DFT-PBEsol gives zinc-blende cadmium sulfide (P = 8 GPa) (remark: doubtful) an orientationally averaged electronic relative permittivity εr,∞ of 6.303 and a n∞ (orientational average) of 2.511. In the lab, CdS (hawleyite, F-43m) at ambient pressure shows a refractive index of 2.5 (at 589 nm). In the lab, CdS (zincblende, F-43m) at ambient pressure shows an electronic permittivity of 5.27. r²SCAN+D3(BJ) predicts that In3AlGa2P6 (space group P31m) (+2% biaxial strain in the (0001) plane) (remark: doubtful) has an orientationally averaged electronic relative permittivity εr,∞ of 9.042 and a n∞ (orientational average) of 3.007. DFT-PBE predicts that KBiTe2 (space group R-3m) (+1.6% biaxial strain in the (0001) plane, other dimensions held) (remark: doubtful) has an orientationally averaged electronic relative permittivity εr,∞ of 11.44 and a n∞ (orientational average) of 3.383. DFT-PBE gives Pb2AlNbO6 (space group P4/mmm) (+2% biaxial strain in the (001) plane, other dimensions held) (remark: doubtful) an orientationally averaged electronic relative permittivity εr,∞ of 7.076. PBE+D3(BJ) gives 2H-tin disulfide (+1.6% isotropic strain within the (0001) plane) (remark: doubtful) an orientationally averaged electronic relative permittivity εr,∞ of 8.427 and a n∞ (orientational average) of 2.903. In experiments on unstrained SnS2 (P-3m1), the electronic permittivity is 5.7 (along c, infrared reflectivity) and the refractive index is 2.16 (at 589 nm, least principal value). DFT (r2SCAN) gives marcasite-type osmium diphosphide (remark: doubtful) an orientationally averaged electronic relative permittivity εr,∞ of 16.17 and a n∞ (orientational average) of 4.021. DFT-PBE predicts that ordered In₀.₅Al₀.₅P₀.₅As₀.₅ (space group Pmm2) (P = 1 GPa) (remark: doubtful) has an orientationally averaged electronic relative permittivity εr,∞ of 10.56. DFT (r2SCAN) predicts that beta-silicon nitride (space group P6₃/m) (-2.4% isotropic strain within the (101̄0) plane) has an orientationally averaged electronic relative permittivity εr,∞ of 3.995. In experiments on unstrained Si3N4 (P63/m), the electronic permittivity is 4.